Simulation summary

[HSE06+D3(BJ)] MgZnBi in C2/m, monoclinic, two-dimensional (2D) nanosheet, 1 monolayer: calculated band gap = 0.00 eV
[HSE] SrMgAg₅, (100)-oriented film, roughly 7 Å in thickness, outermost Ag sites occupied by Cu (remark: doubtful): mean density of states in a window of roughly ±0.2 eV centred on E_F = 0.385 states/eV per atom
[AM05] Sc₂NS in P6₃/mmc, hexagonal, neutral N_S, 32-atom supercell, referenced to the pure elements (remark: doubtful: it includes the strain energy of another functional's geometry): defect formation enthalpy ΔH_f = 1.80 eV
[HSE06+D3(BJ)] ScBiSb₂Te₆ in R3m, rhombohedral: calculated largest energy gap near the Fermi level = 0.585 eV, calculated energy gap between occupied and unoccupied states = 0.585 eV
[r²SCAN] RaAgSF in P4/nmm, tetragonal: lattice parameter along the a axis = 4.338 Å, unit-cell edge length c = 9.528 Å
[r²SCAN] Ni₈Te(001) in I4/mmm, tetragonal, 3.6 Å slab: total magnetic moment per atom = 0.51 μB per atom
[HISS] Sc₆C₂PSe₃ in P1̄, triclinic: mean density of states in a window of roughly ±0.4 eV centred on E_F = 0.183 states/eV per atom
[HSE] Ti2TaNbN4 in I4/mmm, (100) surface, 4.3 Å film: mean density of states in a window of roughly ±0.2 eV centred on E_F = 0.437 states/eV per atom
[GGA-PBEsol] NaO in P63/mmc, (11-20) surface, 7.4 Å film: calculated band gap = 1.68 eV
[DFT-LDA] Ni₄CuSe₈ in F4̄3m, cubic (remark: doubtful: it includes the strain energy of another functional's geometry): ΔE_f = -0.18 eV/atom
[r²SCAN] Ge₅Si in P1̄, triclinic, Ga_Ge (site 5 of 5), substituted fraction x = 1/20: lattice parameter along the a axis = 3.966 Å, unit-cell edge length b = 6.899 Å, unit-cell edge length c = 10.56 Å, average bond length at the dopant site (4 nearest neighbors) = 2.426 Å, relative variation of the volume per atom = 0.067 %
[HSE] Hf₇ZrN₈ in P1̄, triclinic, neutral Vac_Hf (site 4 of 4), simulation box of 32 atoms: mean density of states in a window of roughly ±0.4 eV centred on E_F = 0.209 states/eV per atom
[DFT-LDA] In5As2P2Sb in P1 (remark: doubtful: it includes the strain energy of another functional's geometry): enthalpy of mixing ΔH_mix from the I4̄ end members In₅As₄Sb and In₅P₄Sb = 1.191 meV per atom
[GGA-PBEsol] Fe₃Co₄Ge₂(0001) in P3̄m1, trigonal, 22.1 Å slab: surface energy per unit area = 2.54 J/m^2
[HSE] inverse trirutile WV₂O₆, P_O (site 1 of 2), substituted fraction x = 1/24: total magnetization of the cell = 15 μB, largest single-site spin moment (m_max) = 1.860 μB
[TASK] KTaO₃ in Pm3̄m, cubic, As_Ta, As doping level: 12.5%: absorption edge at α = 10 μm⁻¹ = 4.089 eV, 589 nm reflectivity = 13.11 %, index of refraction at 589 nm = 2.135, k (589 nm) = 0.000, index of refraction at 193 nm = 2.221, k (193 nm) = 1.310
[EV93] Sc₂S₃ in R3̄c, rhombohedral: calculated E_g (direct) = 2.017 eV [experiment: Sc2S3 (Fddd): band gap = 2.53 eV (powder, diffuse reflection spectroscopy)]
[GGA-PBEsol] CrIr₂Rh(100) in I4/mmm, tetragonal, 3.8 Å slab (remark: doubtful): largest single-site spin moment (m_max) = 0.208 μB
[r²SCAN] Hf2GeN in P63/mmc: mean atomic volume = 15.2 Å³/atom
[GGA-PBEsol] chalcopyrite CuInS₂ in I4̄2d, tetragonal, Bi_In, substituted fraction x = 1/8: calculated largest energy gap near the Fermi level = 0.250 eV, calculated energy gap between occupied and unoccupied states = 0.250 eV [experiment: undoped CuInS2 (tetragonal, I-42d): band gap = 1.5 eV (direct)]
[r2SCAN+D4] LiSrBi(100) in Pnma, orthorhombic, 16.2 Å slab (remark: doubtful: the cells may differ in a second way, such as a distortion that only some of them made, so their differences needn't come from the stated change): surface energy per unit area = 0.85 J/m^2
[mBEEF] Cs₂PbF₆(101̄0) in P3̄m1, trigonal, 11.1 Å slab: valence band maximum below the vacuum level = 7.99 eV
[r2SCAN+SOC] PtAu8Ag6 in R-3, (10-11) surface, 11.7 Å film: mean density of states in a window of roughly ±0.2 eV centred on E_F = 0.268 states/eV per atom
[r²SCAN] CdHg₂Zn₂Te₅(100) in I4̄m2, tetragonal, 4.5 Å slab: electron affinity χ = 3.48 eV
[HSE] Ba₅Al₅Sn in P6̄m2, hexagonal, Bi_Sn, substituted fraction x = 1/4: mean density of states in a window of roughly ±0.4 eV centred on E_F = 0.268 states/eV per atom
[r²SCAN] NiCu in Pmma, orthorhombic: lattice parameter along the a axis = 4.088 Å, unit-cell edge length b = 2.471 Å, unit-cell edge length c = 4.326 Å, D_calc = 9.289 g/cm^3, average nearest-neighbor distance = 2.465 Å, mean separation ⟨d⟩ between nickel and its 12 closest neighbors = 2.489 Å
[optB88-vdW] CdZn₅S₅Se in Cm, monoclinic, neutral Se_S (site 4 of 5), 36-atom supercell, referenced to the pure elements (remark: doubtful: it includes the strain energy of another functional's geometry): defect formation enthalpy ΔH_f = 0.50 eV
[HSE] RbBrCl₂ in R3̄m, rhombohedral, Te_Br, substituted fraction x = 1/12 (remark: doubtful): calculated largest energy gap near the Fermi level = 1.194 eV
[HISS] Ag7Cu2 in P-3m1, (10-11) surface, 9.7 Å film: calculated band gap = 0.00 eV
[r²SCAN] In₂Ga₃Al₂Sb₇ in Imm2, orthorhombic, neutral Vac_Ga (site 1 of 3), simulation box of 28 atoms: average outward breathing displacement of the defect's nearest neighbours = -0.296 Å, maximum change in position of a host atom = 0.335 Å
[GGA-PBEsol] Au₁₃Ag₃ in Amm2, orthorhombic, neutral Vac_Au (site 1 of 7), simulation box of 32 atoms: mean density of states in a window of roughly ±0.4 eV centred on E_F = 0.275 states/eV per atom
[GGA-PBEsol] TaIrCo(101̄0) in P6₃/mmc, hexagonal, 3.7 Å slab: electron work function = 4.09 eV